Simulation summary

* PbSn₃Rh₂ in Fmm2, P = 6 GPa: DFT (r2SCAN) lowest zone-centre optic mode frequency (negative when imaginary) 88.19 cm^-1
* Ni₂GeO₆ in C2/m, lattice parameters set to Pd₂GeO₆ values: LDA+U computed band gap 0.75 eV
* Ni₂Cu₃Ru in P3m1: rMS-RPBEl electronic DOS in a window of about ±0.2 eV centered on the Fermi energy 0.911 states/eV per atom, DOS spin polarization near E_F -31.90 %, largest local magnetic moment (spin contribution) 0.715 μ_B
* AgRb₂Cl₇ in I4/mmm: DFT (PBEsol) E_f -1.00 eV/atom
* TiHfSe₂Te₂ in P2/m, under uniaxial strain of +2% in the [010] direction: HSE06+D3(BJ) lowest zone-centre optic mode frequency (negative when imaginary) -130.6 cm^-1
* GeGaAsSe in P3m1: PET-OMAD-S+D3(BJ) (machine-learned potential) VRH shear modulus G 27.66 GPa, polycrystalline Young's modulus (Hill) 68.03 GPa, single-crystal elastic constant C11 108.2 GPa, single-crystal elastic constant C12 27.21 GPa, single-crystal elastic constant C13 21.20 GPa, single-crystal elastic constant C33 49.73 GPa
* Ge₉Si in I-4: optB86b-vdW V/N 23.5 Å³ per atom
* CuAgCoTi in P4mm, P = 6 GPa: DFT (r2SCAN) basal-plane ρλ 10.23 10⁻¹⁶ Ω m², ρ_0λ along c 12.16 10⁻¹⁶ Ω m²
* ZnMg₃O₄ in Imm2, P = 8 GPa: DSH computed band gap 6.22 eV
* InMg₃Ni₂Rh₂ in Fmmm, -3% biaxial strain parallel to (100): DFT (PBEsol) computed band gap 0.00 eV
* Li₂CaSr₃ in P4/mmm: DFT-LDA E_f 0.03 eV/atom
* beta-HgS in F-43m, uniaxial [001] strain of +1%, laterally clamped: PET-MAD-S 1.6+D3(BJ) (machine-learned potential) (remark: without LO-TO splitting) ω_max(Γ) 156 cm^-1 [lab value: HgS (F-43m): highest zone-centre phonon 177 cm⁻¹ (film, optical spectra)]
* PbTe in P6₃/mmc, +2.4% biaxial strain parallel to (11-20): rev-vdW-DF2 energy difference ΔE with respect to the unstrained lattice 8.208 meV/atom, mean biaxial stress (tension positive) 1.500 GPa
* Ta3Pd2 in I4/mmm, +1% biaxial strain in the (001) plane: SevenNet-0 (machine-learned potential) energy difference ΔE with respect to the unstrained lattice 1.284 meV/atom, mean biaxial stress (tension positive) 1.208 GPa
* FrKI2 in R-3m, +3% biaxial strain in the (0001) plane: DFT (r2SCAN) strain along the (0001) plane normal -3.479 %
* Rb2YSbTe4 in P2/m: DFT (r2SCAN) (remark: without LO-TO splitting) ω_max(Γ) 169 cm^-1